Compound  Space group  measured  Theory  Result
Cu3Hg(OH)6Cl2  R-3m, no. 166  -  r2SCAN  atomic volume 11.5 Å3/atom
magnesium selenide (MgSe2)  Pnnm, no. 58  -  r²SCAN+rVV10  ΔEf -0.96 eV per atom
NbAs  I41md  density = 7.93 g/cm³ (tetragonal)  PBE  density 7.86 g/cm^3; energy relative to the most stable decomposition products -86 meV per atom; cohesive energy 5.67 eV per atom; N(EF) 0.07 per eV per atom
AlHSe  C2/m, no. 12  -  r²SCAN+rVV10  ΔEf -0.59 eV per atom
IrTeCl  P3m1, no. 156  -  r2SCAN  ΔEf -0.45 eV per atom
MgNi2Co2O5  R-3m  -  r²SCAN+U  net magnetization 0.00 μB/atom
half-Heusler titanium nickel tin  -  volume = 17.47 Å³/atom (diffraction)  HSE06  atomic volume 17.0 Å3/atom
Ba-Sr-Ca-Zn compound BaSrCaZn3  Amm2, no. 38  -  r2SCAN  net magnetization 0.00 μB/atom